Simulation summary

formula & space group & case & method & remark & result & experimental value \\
\hline
orthorhombic BaAgAl2Si & Imm2 & in the unit cell of BaMgAl2Si & HSEsol+SOC & - & DOS within ~0.2 eV of EF 0.252 states/eV per atom & - \\
tetragonal Sr5SSe4 & I4/mmm & 1 GPa & DD-RSH-CAM & - & theoretical E_gap 3.92 eV & - \\
monoclinic Na2TiCrS4 & P2/m & - & optB86b-vdW & - & DOS within ~0.2 eV of EF 0.450 states/eV per atom; spin polarization P close to the Fermi level 74.97 %; largest local spin magnetic moment μ_spin 3.080 μ_B & - \\
Ga3Al2N4P & R3m & - & LDA & - & DOS within ~0.2 eV of EF 0.066 states/eV per atom & - \\
tetragonal CaGeO2S & P4mm & - & rMS-RPBEl & - & volume per atom 15.4 Å³ per atom & - \\
KYLuF7 & Amm2 & - & r2SCAN+D3(BJ) & doubtful & reciprocal of the direction-averaged inverse hole effective mass 6.014 m0 & - \\
Pb3CdSSe3 & Imm2 & -1% biaxial strain in the (001) plane & rVV10 & - & E_strain 2.280 meV/atom; average of the two in-plane principal stresses (tension taken as positive) -1.326 GPa & - \\
orthorhombic In3Ga2P4As & Imm2 & (001)-plane biaxial strain: -1.5% & SevenNet-0 (machine-learned potential) & - & frequency of the lowest Γ-point optical mode (negative values denote imaginary frequencies) 45.88 cm-1 & - \\
tetragonal MgLaZn2In & I-4m2 & - & PET-OMat-S (machine-learned potential) & - & frequency of the lowest Γ-point optical mode (negative values denote imaginary frequencies) 82.45 cm-1 & - \\
cubic SnS2 & Fd-3m & - & PET-OMAD-S+D3(BJ) (machine-learned potential) & - & energy relative to the 1T phase 6.75 meV/atom & - \\
orthorhombic Sn2SeS & Pmc2_1 & - & HSE06 & - & theoretical E_gap 0.89 eV & - \\
tetragonal Li3PS4 & I-42m & in the unit cell of Li3PSe4 & PBEsol & - & static dielectric constant κ 17.4 & - \\
trigonal K2BaO2 & P-3m1 & - & PBEsol & - & C33 18.08 GPa; C44 24.44 GPa; ν_VRH 0.247; polycrystalline P-wave velocity 3.529 km/s; S-wave velocity of the polycrystalline material 2.046 km/s; Debye characteristic temperature from elastic data 244.3 K & - \\
cubic Pd7Cd & Fm-3m & - & GFN1-xTB (tight binding) & without LO-TO splitting & highest optical phonon frequency at Γ 189 cm-1 & - \\
trigonal NaLiBe2As2 & P-3m1 & - & PBEsol & - & volume per atom 16.8 Å³ per atom & - \\
Ca2NiPtIn4 & Amm2 & - & HSE06 & - & frequency of the lowest Γ-point optical mode (negative values denote imaginary frequencies) 75.44 cm-1 & - \\
tetragonal TiZrIn & I4mm & in the unit cell of ScZrIn & HISS & - & theoretical E_gap 0.00 eV & - \\
cubic YNi4In & F-43m & - & PBEsol & - & volume per atom 14.0 Å³ per atom & - \\
cubic SrPdF6 & Fm-3m & (001)-plane biaxial strain: +3% & HSEsol & without LO-TO splitting & highest optical phonon frequency at Γ 637 cm-1 & - \\
cubic double perovskite Ba2ZnWO6 & - & - & r²SCAN & - & volume per atom 13.5 Å³ per atom & volume 13.37 Å³/atom (diffraction) \\
Cs3NaMoWO8 & P3m1 & -0.5% biaxial strain in the (0001) plane & HSE06 & - & theoretical E_gap 6.20 eV & - \\
monoclinic Ti4PAsBiSb & P2/m & (001)-plane biaxial strain: +3% & LDA & - & DOS within ~0.2 eV of EF 0.665 states/eV per atom & - \\
Ir4P4Te3S & R3 & +3% biaxial strain in the (0001) plane, other dimensions held & PBEsol & - & E_strain 35.77 meV/atom; average of the two in-plane principal stresses (tension taken as positive) 10.14 GPa & - \\
trigonal Hf4Ga2CN & P-3m1 & - & r²SCAN & - & volume per atom 15.8 Å³ per atom & - \\
orthorhombic KNa2CdH5 & Immm & - & r²SCAN & - & frequency of the lowest Γ-point optical mode (negative values denote imaginary frequencies) 67.16 cm-1; ⟨ε∞⟩ 3.698; static refractive index n(0) averaged over directions 1.923 & - \\
monoclinic InB3N4 & Cm & (001)-plane biaxial strain: +1% & GW (G0W0@r2SCAN) & - & theoretical E_gap 1.87 eV & - \\
Ra3SrSe4 & Cmmm & - & LDA & - & volume per atom 35.3 Å³ per atom & - \\
tetragonal LuScTi4Co6 & I4/mmm & - & LDA & - & DOS within ~0.4 eV of EF 1.104 states/eV per atom; largest local spin magnetic moment μ_spin 0.000 μ_B & - \\
cubic MgHfPtZn & F-43m & (001)-plane biaxial strain: -0.75% & PBEsol & without LO-TO splitting & highest optical phonon frequency at Γ 276 cm-1 & - \\
hexagonal Mo2BGa & P6_3/mmc & - & LDA & doubtful: it includes the strain energy of another functional's geometry & E_form -0.30 eV atom⁻¹ & - \\
rhombohedral Sc2SiGeSe6 & R3 & (0001)-plane biaxial strain: -4.5% & r2SCAN+D3(BJ) & - & frequency of the lowest Γ-point optical mode (negative values denote imaginary frequencies) 90.63 cm-1 & - \\
cubic Ba2CdH6 & Fm-3m & - & r²SCAN & without LO-TO splitting & highest optical phonon frequency at Γ 1236 cm-1 & - \\